Fe2SiO4 [Pnma] | AM05 | volume: 10.3 Å³/atom [lab value: volume = 10.96 Å³/atom (296 K, diffraction)]
cubic GdB₆ [Pm3̄m] | revPBE+D3 | volume: 9.6 Å³/atom [lab value: volume = 9.93 Å³/atom (diffraction)]
D024 ZrPd3 [P63/mmc] | HSEsol | volume: 15.5 Å³/atom [lab value: volume = 15.74 Å³/atom (diffraction)]
tetragonal Na3PS4 [P-421c] | OFR2 | volume: 20.6 Å³/atom [lab value: volume = 21.44 Å³/atom (300 K, diffraction)]
YAg2 [I4/mmm] | MS2 | volume: 20.9 Å³/atom
orthorhombic CsSCN [Pnma] | BEEF-vdW | volume: 29.4 Å³/atom [lab value: volume = 26.31 Å³/atom (diffraction)]
pyrite-type RhSe₂ | vdW-DF-cx | volume: 18.2 Å³/atom [lab value: volume = 17.84 Å³/atom (diffraction)]
CsNO3 [P31] | HSE | volume: 18.5 Å³/atom [lab value: volume = 18.00 Å³/atom (diffraction)]
hcp Tm | vdW-DF3-opt2 | volume: 29.0 Å³/atom [lab value: volume = 30.10 Å³/atom (diffraction)]
rock-salt NbC [Fm3̄m] | MS2 | volume: 11.1 Å³/atom [lab value: volume = 11.16 Å³/atom (diffraction)]
tetragonal ZrGeO₄ [I4₁/a] | optB86b-vdW | volume: 10.6 Å³/atom [lab value: volume = 10.41 Å³/atom (diffraction)]
C15 Co₂Nb [Fd3̄m] | optB88-vdW | volume: 12.6 Å³/atom [lab value: volume = 12.95 Å³/atom (diffraction)]
monoclinic In₄P₆S₁₈ [P2₁/c] | GGA-PBE | volume: 26.5 Å³/atom [lab value: volume = 22.39 Å³/atom (diffraction)]
rhombohedral Sb₂Te₃ [R3̄m] | BLYP (remark: it relaxed far from the starting structure) | volume: 57.2 Å³/atom [lab value: volume = 31.24 Å³/atom (diffraction)]
orthorhombic Rh₂Si [Pnma] | revPBE+D3 | volume: 12.8 Å³/atom
orthorhombic Ru₃Ba₄O₁₀ [Cmce] | BLYP | volume: 15.8 Å³/atom
BaLa2ZnO5 [I4/mcm] | B3LYP | volume: 15.9 Å³/atom [lab value: volume = 15.37 Å³/atom (diffraction)]
BaAl4Se7 [Pc] | revPBE | volume: 28.7 Å³/atom [lab value: volume = 25.32 Å³/atom (93 K, diffraction)]
W | MS2 | volume: 15.6 Å³/atom [lab value: volume = 15.85 Å³/atom (diffraction)]
tetragonal Mn₂BaAs₂ [I4/mmm] | r²SCAN | volume: 23.6 Å³/atom
PbFCl-type BaClF | r²SCAN | volume: 23.4 Å³/atom [lab value: volume = 23.25 Å³/atom (diffraction)]
A15 Nb3Al [Pm-3n] | B3LYP | volume: 17.7 Å³/atom
Li2B4O7 [I41cd] | GGA-PBE | volume: 9.6 Å³/atom [lab value: volume = 8.89 Å³/atom (diffraction)]
tetragonal NdTe₂ [P4/nmm] | GGA-PBEsol | volume: 29.6 Å³/atom [lab value: volume = 29.30 Å³/atom (diffraction)]